First-principles data

Al6N2P3As (space group Cm), neutral P-on-N antisite (site 2 of 2), 36-atom cell / r2SCAN meta-GGA / average outward breathing displacement of the defect's nearest neighbours 0.329 Å / largest displacement of a host atom 0.354 Å
monoclinic AlCdCuS3 (space group #8), (010) facet, 3.8 Å thick film / DFT (PBEsol) / electron affinity (EA) 3.66 eV
tetragonal PTa (space group #109), Nb_Ta, 10% Nb substitution / HSE06 hybrid DFT / theoretical energy separation between the highest filled and lowest empty states 0.000 eV
trigonal Cu2LiP2Y (space group #164), (10-10) facet, 10.2 Å thick film / BEEF-vdW (remark: doubtful: it includes the strain energy of another functional's geometry) / surface energy σ 1.44 J/m^2
orthorhombic MoSi3Ti4 (space group #65), Va_Si^{×} (next to 1 Mo, 3 Si and 8 Ti), relative to the pure elements, supercell of 32 atoms / r2SCAN+D3(BJ) / E_form 2.32 eV
trigonal As2C2HfTa3 (space group #156), Va_C^{×} (next to 3 Hf and 3 Ta), 32 atoms/cell / HSE06 hybrid DFT / density of states within about 0.4 eV of the Fermi energy 0.280 states/eV per atom
NbS3-I, Bi_Nb (site 1 of 2), site fraction 1/8 / HSE06 hybrid DFT / theoretical largest eigenvalue gap in the neighborhood of the Fermi level 0.962 eV / theoretical energy separation between the highest filled and lowest empty states 0.962 eV; vs experiment: undoped NbS3 (P-1): band gap 1.0 eV (photoconduction edge)
cubic IrNb3 (space group #223), Li_Nb, site fraction 1/24 / r2SCAN meta-GGA (remark: doubtful) / substitutional energy 1.55 eV
BaSn2O3 (space group C2/c), (110) surface, 10.0 Å film / HSE06 hybrid DFT / surface energy σ 0.39 J/m^2
monoclinic CuPt2Ru5Zn2 (space group #5) / HSE06 hybrid DFT / average volume per atom 13.7 Å^3/atom
tetragonal Ca2CoSn8 (space group #123) / HISS / density of states within about 0.4 eV of the Fermi energy 0.331 states/eV per atom
Cd2Zn6S5Se3 (space group P3m1), neutral Zn interstitial, 48-atom cell / MN12-SX (remark: doubtful: the cells may differ in a second way, such as a distortion that only some of them made, so their differences needn't come from the stated change) / theoretical largest eigenvalue gap in the neighborhood of the Fermi level 1.661 eV / theoretical energy separation between the highest filled and lowest empty states 0.110 eV
trigonal InSb5Te9 (space group #156), Va_Te^{×} (site 4 of 9), relative to the pure elements, supercell of 45 atoms / r2SCAN meta-GGA (remark: doubtful: it includes the strain energy of another functional's geometry) / E_form 1.42 eV
tetragonal MgSn2Y (space group #121), Mg_i^{×}, relative to the pure elements, supercell of 32 atoms / LAK (remark: doubtful: it includes the strain energy of another functional's geometry) / E_form 1.18 eV
triclinic HfN6V2Zr3 (space group #2), Va_Zr^{×} (site 2 of 2), relative to the pure elements, supercell of 24 atoms / DFT (PBEsol) (remark: doubtful: it relaxed to a cell whose proportions differ from the given one's by over 8%) / E_form 3.58 eV
tetragonal Al3As4In2P (space group #119), Va_Al^{×} (next to 2 As and 2 P), 30 atoms/cell / r2SCAN meta-GGA / average outward breathing displacement of the defect's nearest neighbours -0.064 Å / largest displacement of a host atom 0.199 Å
tetragonal AgInTe2 (space group #122), Sc_In, site fraction 1/8 / HSE06 hybrid DFT / theoretical largest eigenvalue gap in the neighborhood of the Fermi level 1.197 eV / theoretical energy separation between the highest filled and lowest empty states 1.197 eV; vs experiment: undoped AgInTe2 (I-42d): band gap 0.96 eV
orthorhombic BaH4Mg (space group #63), Ga_Mg, site fraction 1/8 / DFT-LDA (remark: doubtful: it includes the strain energy of another functional's geometry) / substitutional energy 2.02 eV
ullmannite-type BiIrSe / HSEsol / median energy of optical excitations 3.284 eV
orthorhombic MoSeTe (space group #58), 2D form, 2 layers thick / HSE06+D3 / theoretical bandgap energy 1.61 eV
monoclinic Pt2Rh2Ti3 (space group #12) / PET-OMat-S (machine-learned potential) / lowest zone-centre optic mode frequency (negative when imaginary) 86.79 1/cm
Ni5Co3Cu3 (space group Cm) / mBEEF / density of states within about 0.4 eV of the Fermi energy 0.769 states/eV per atom / spin polarisation near the Fermi level -62.26 % / highest spin moment of any atom 1.970 μB
monoclinic AlAs3Ga2 (space group #9), (010) facet, 3.5 Å thick film / HISS+SOC / theoretical smallest direct gap 3.151 eV
monoclinic C4TaW2Zr (space group #11), (010) facet, 6.2 Å thick film / HSE06 hybrid DFT / theoretical bandgap energy 0.00 eV
hexagonal CSn3Zr5 (space group #193), In_Sn, site fraction 1/12 / PET-MAD-S 1.6 (machine-learned potential) / substitutional energy 0.64 eV
monoclinic Pt2Se8SnTa (space group #6) / r2SCAN meta-GGA (remark: doubtful: it includes the strain energy of another functional's geometry) / ΔEf -0.53 eV atom⁻¹
monoclinic Co3Cu3Ta2 (space group #8), (010) facet, 9.0 Å thick film / HISS / density of states within about 0.2 eV of the Fermi energy 0.420 states/eV per atom
PrPdGa (space group Pnma) / HSE06 hybrid DFT / density of states within about 0.4 eV of the Fermi energy 0.431 states/eV per atom / spin polarisation near the Fermi level 13.02 % / highest spin moment of any atom 2.012 μB
tetragonal HfInNb (space group #107), Nb_In^{×}, relative to the pure elements, supercell of 27 atoms / HSE06 hybrid DFT (remark: doubtful: it includes the strain energy of another functional's geometry) / E_form -0.07 eV
tetragonal Co2NiW (space group #123) / AM05+SOC / density of states within about 0.4 eV of the Fermi energy 0.852 states/eV per atom
monoclinic AgAl3Ga2 (space group #12), (010) facet, 4.3 Å thick film / mBEEF / work function φ 4.59 eV
trigonal Ga2LaMgNi2 (space group #164), (11-20) facet, 6.3 Å thick film / HSE06 hybrid DFT / work function φ 3.85 eV